First-principles data

ordered Ge0.5Si0.5O2 (Cmmm) by r2SCAN+D3(BJ) -> formation energy -2.4 eV per atom
AlInN4Sc2 (Cm), at 5 GPa by GGA-PBE -> static dielectric constant 41
GaMgO4Sc (R3m), +3% biaxial strain in the (0001) plane by r²SCAN -> volume 12 Å³ per atom
TaVRe (Imma), on the lattice of HfVRe by r²SCAN -> density of states within about 0.2 eV of the Fermi level 0.806 states/eV per atom
Al2O6SrTi (P4/mmm) by GGA-PBEsol -> volume 10 Å³ per atom
Cl6K3Sb (Fm-3m) by GGA-PBEsol -> calculated smallest direct gap 3.262 eV
Ge4S5Se2Te (Cm) by r²SCAN -> calculated band gap 0.0 eV
ordered Hf0.5Ti0.5O2 (Cmmm) by SevenNet-l3i5 (machine-learned potential) -> formation energy -3.2 eV per atom [lab value: HfTiO4 (orthorhombic alpha-PbO2 type, disordered, Pbcn): formation enthalpy = -2034 kJ/mol (powder, 298 K, oxide-melt solution calorimetry with tabulated oxide enthalpies)]
TaRuCoAl (P4mm), -0.75% biaxial strain in the (001) plane by GGA-PBEsol -> strain normal to the (001) plane 0.575 %
Ga4Al4NP7 (Cm), +3.6% shear strain between [001] and [010] by rev-vdW-DF2 -> calculated band gap 0.3 eV
Ni2Pt (P2/m), +1.5% biaxial strain in the (001) plane by GGA-PBEsol -> lattice constant a 4.464 Å, lattice constant b 2.675 Å, lattice constant c 6.208 Å, density 14.01 g/cm³, mean distance to the nearest neighbour 2.514 Å, shortest distance from Ni to its first shell of neighbours 2.503 Å
germanium oxide (C222_1), +1% biaxial strain in the (001) plane by GGA-PBEsol (remark: doubtful) -> hole mass (harmonic mean over directions) 4.059 m_e
AgIn2NaS4 (C2/m), at 1 GPa by GGA-PBEsol -> calculated band gap 0.9 eV
GeSi5C6 (P3m1), on the lattice of SnSi5C6 by GFN1-xTB (tight binding) -> mean electron effective mass 0.43 electron masses
AlBi2FeO6 (R3), +0.8% biaxial strain in the (11-20) plane by GGA-PBE -> lattice constant c 13.99 Å, density 7.951 g/cm³, mean distance to the nearest neighbour 2.005 Å, shortest distance from Fe to its first shell of neighbours 1.964 Å, longest distance from Fe to its first shell of neighbours 2.232 Å, strain normal to the (11-20) plane -0.526 %
BrCsGeI2 (P4/mmm) by PET-MAD-S 1.6 (machine-learned potential) -> lowest optical phonon at the zone centre (negative if imaginary) -119.6 cm⁻¹
potassium trifluorocobaltate(II) (P4/mmm) by HSE06 -> net magnetic moment 0.0 μB per atom
ordered SnS0.5Se1.5, 2D sheet by r²SCAN (remark: doubtful) -> ionization potential 6.3 eV
osmium (P6_3/mmc), +2% uniaxial strain along [11-20] by GGA-PBEsol (remark: without LO-TO splitting) -> highest zone-center phonon frequency 222 cm⁻¹
YAlN2 (R-3m) by PET-MAD-S 1.6 (machine-learned potential) -> elastic constant C44 115.6 GPa
ordered Mg0.5Zn0.5O (C2/m), at 10 GPa by r²SCAN -> lattice constant a 9.777 Å, lattice constant b 2.948 Å, lattice constant c 5.097 Å, density 5.586 g/cm³, mean distance to the nearest neighbour 2.073 Å, shortest distance from Zn to its first shell of neighbours 2.092 Å
rutile-type zinc(II) fluoride by r²SCAN -> formation energy -2.6 eV per atom [lab value: formation enthalpy = -764.4 kJ/mol (298 K, fluorine bomb calorimetry)]
CoErMnSi2 (I-4m2) by SevenNet-0 (machine-learned potential) (remark: not the ground state) -> elastic constant C44 58.87 GPa
lead hafnium oxide (R3m) by GGA-PBE -> volume 15 Å³ per atom [lab value: PbHfO3 (Pbam): volume = 14.10 Å³/atom (100 K, diffraction)]